Simulation summary

1. Mg<sub>2</sub>CdZn<sub>3</sub>O<sub>6</sub> in Cm, no. 8: MACE-MPA-0 (machine-learned potential) energy of formation -1.89 eV per atom
2. W<sub>3</sub>ZrSi<sub>5</sub> in Cm, no. 8: r2SCAN mean distance from the Zr site to its 10 nearest neighbours 2.813 Å
3. Ga2Sn in P63/mmc: revTPSS volume 20.8 Å³ per atom
4. Cu4OCl2 in I4/mmm, at 3 GPa: PBEsol lattice constant a 3.743 Å, lattice constant c 13.76 Å, density 5.877 g/cm³, mean distance to the nearest neighbour 2.087 Å, shortest distance from O to its first shell of neighbours 1.871 Å, longest distance from O to its first shell of neighbours 1.871 Å
5. B2 NiSi: PBE density of states within about 0.2 eV of the Fermi level 0.334 states/eV per atom
6. Sn2Ge5Si in P3m1, +1.5% uniaxial strain along [0001]: PET-OMat-S (machine-learned potential) energy relative to the unstrained cell 1.962 meV/atom, uniaxial stress, positive in tension 1.573 GPa
7. Bi<sub>2</sub>O<sub>2</sub>Te in R3m, no. 160, under 8 GPa: rev-vdW-DF2 volume 19.1 Å³ per atom
8. IrCoSi<sub>4</sub> in R-3m, no. 166: PBEsol density of states within about 0.2 eV of the Fermi level 0.340 states/eV per atom
9. ordered Mg<sub>0.5</sub>Cd<sub>0.5</sub>Te in P3m1, no. 156: r2SCAN lowest optical phonon at the zone centre (negative if imaginary) 34.71 cm⁻¹, mean electronic relative permittivity 6.017, long-wavelength refractive index (mean over directions) 2.453
10. SrZrO3 in Pnma, +0.75% biaxial strain in the (001) plane: SevenNet-l3i5+D3(BJ) (machine-learned potential) energy relative to the unstrained cell 1.242 meV/atom, mean in-plane stress, positive in tension 1.898 GPa
11. InGaN2 in Cm, +1.6% uniaxial strain along [100]: PBE+D3(BJ) theoretical smallest direct gap 0.306 eV [experiment: In0.5Ga0.5N (alloy, wurtzite, P63mc): band gap = 1.75 eV (film, 295 K, optical absorption)]
12. GeSi<sub>2</sub>N<sub>4</sub> in Pm, no. 6, -2.4% isotropic strain within the (001) plane: PBEsol mean electron mass 0.44 electron masses
13. Heusler TaRu<sub>2</sub>Al: PBE volume 14.8 Å³ per atom
14. CoAg in P3m1, no. 156: WC density of states within about 0.2 eV of the Fermi level 0.573 states/eV per atom, mean Fermi velocity 4.701 10⁵ m/s, spin polarisation near the Fermi level -47.28 %, largest spin moment on one atom 1.728 μB
15. CdY<sub>2</sub>S<sub>4</sub> thiospinel: optB88-vdW volume 25.6 Å³ per atom
16. Sr<sub>2</sub>NiTeO<sub>6</sub> in I4/m, no. 87, -1% uniaxial strain parallel to [001]: r2SCAN (remark: not the ground state) lattice constant a 5.567 Å, lattice constant c 7.953 Å, density 6.165 g/cm³, mean distance to the nearest neighbour 2.069 Å, shortest distance from Sr to its first shell of neighbours 2.590 Å, longest distance from Sr to its first shell of neighbours 2.784 Å [experiment: unstrained Sr2NiTeO6 (monoclinic distorted perovskite, C2/m): density = 6.15 g/cm³ (X-ray density, X-ray diffraction)]
17. Ag<sub>3</sub>SBr in R3, no. 146: PBEsol bulk modulus 58 GPa
18. RuAl<sub>2</sub> in I4/mmm, no. 139: PBEsol lowest optical phonon at the zone centre (negative if imaginary) 252.5 cm⁻¹
19. InBN<sub>2</sub> in P3m1, no. 156, under 6 GPa: PBE (remark: doubtful) mean electronic relative permittivity 8.222
20. Ba2LaCu3O7 in Pmmm: PBEsol volume 13.6 Å³ per atom
21. ordered GeS<sub>0.6</sub>Te<sub>0.4</sub> in I4/mmm, no. 139: PBE energy of formation -0.12 eV per atom
22. Mn<sub>3</sub>Fe<sub>3</sub>SnGe in P-6m2, no. 187, under 5 GPa: LDA density of states within about 0.2 eV of the Fermi level 0.904 states/eV per atom, spin polarisation near the Fermi level 13.61 %, largest spin moment on one atom 1.693 μB
23. NbIrGe in Pnma: PBE longest distance from Ge to its first shell of neighbours 2.826 Å
24. B2 NiTi in Pm-3m: CHGNet 0.3.0 (machine-learned potential) volume 13.6 Å³ per atom [experiment: NiTi (P21/m): volume = 13.69 Å³/atom (diffraction)]